- tetragonal ordered In0.5Al0.25Ga0.25Te (space group I-42m): DFT-r2SCAN E_form -0.41 eV per atom
- trigonal barium disilicide, +0.75% biaxial strain in the (10-10) plane: SOGGA (remark: without LO-TO splitting) highest phonon wavenumber at q = 0 (without LO–TO splitting) 429 cm⁻¹ [experimental value: BaSi2 (orthorhombic, Pnma): highest zone-centre phonon = 486 cm⁻¹ (film, Raman microscopy)]
- spinel zinc rhodium oxide: DFT-PBEsol (remark: without LO-TO splitting) highest phonon wavenumber at q = 0 (without LO–TO splitting) 601 cm⁻¹
- SrPdSb (space group P-6m2): DFT-r2SCAN calculated bandgap energy 0.00 eV